{"compound": "orthorhombic NaAgPb₂", "space_group": "Cmcm", "method": "r2SCAN", "E_f [eV per atom]": -0.02}
{"compound": "tetragonal La₃Ce₄Th₄", "space_group": "I4/mmm", "method": "r2SCAN", "E_f [eV per atom]": 0.05}
{"compound": "Ca2TiTaO6", "space_group": "P21/m", "method": "r2SCAN+U", "E_f [eV per atom]": -3.39}
{"compound": "La4As3", "space_group": "I-43d", "method": "r2SCAN", "net magnetic moment μ [Bohr magnetons per atom]": 0.00}
{"compound": "orthorhombic barium zinc oxysulfide (BaZnOS)", "space_group": "Cmcm", "method": "PBE", "E_f [eV per atom]": -1.80}
{"compound": "rhombohedral bismuth selenide", "space_group": "R3̄m", "lab value": "volume = 28.38 Å³/atom (diffraction)", "method": "PBE", "atomic volume [A^3/atom]": 32.1}
{"compound": "orthorhombic KCu₂VSe₄", "space_group": "Ama2", "method": "PBE", "E_f [eV per atom]": -0.70}
{"compound": "orthorhombic W₃MnB₄", "space_group": "Pmm2", "method": "r2SCAN", "net magnetic moment μ [Bohr magnetons per atom]": 0.34}
{"compound": "KAs", "space_group": "P212121", "method": "HSE06", "calculated band-gap energy [eV]": 1.37}
{"compound": "trigonal MnGe₅As₂", "space_group": "P3m1", "method": "r2SCAN", "calculated density [g cm⁻³]": 5.11, "energy relative to competing phases [meV atom⁻¹]": 93, "cohesive energy per atom [eV per atom]": 3.58, "density of states at the Fermi energy [per eV per atom]": 0.16}
{"compound": "hexagonal CsMnH₃", "space_group": "P6₃/mmc", "method": "r2SCAN+rVV10", "net magnetic moment μ [Bohr magnetons per atom]": 0.00}
{"compound": "cubic LuPt₃O₄", "space_group": "Pm3̄n", "system": "no spin", "method": "r2SCAN", "bulk modulus K [GPa]": 216}
{"compound": "Sc2Rh3Ir3B", "space_group": "Fmm2", "system": "no spin", "method": "r2SCAN", "E_f [eV per atom]": -0.82}
{"compound": "rhombohedral Ni₃Te₂S₂", "space_group": "R3̄m", "method": "r2SCAN", "calculated density [g cm⁻³]": 6.51, "cohesive energy per atom [eV per atom]": 3.67, "density of states at the Fermi energy [per eV per atom]": 0.62}
{"compound": "tetragonal GdCrRu₄Si₃", "space_group": "P4/nmm", "method": "r2SCAN", "bulk modulus K [GPa]": 183}
{"compound": "monoclinic K₂Al₂Ti₃O₁₀", "space_group": "C2/m", "method": "r2SCAN+rVV10", "elastic shear modulus [GPa]": 58, "modulus of elasticity in tension [GPa]": 144}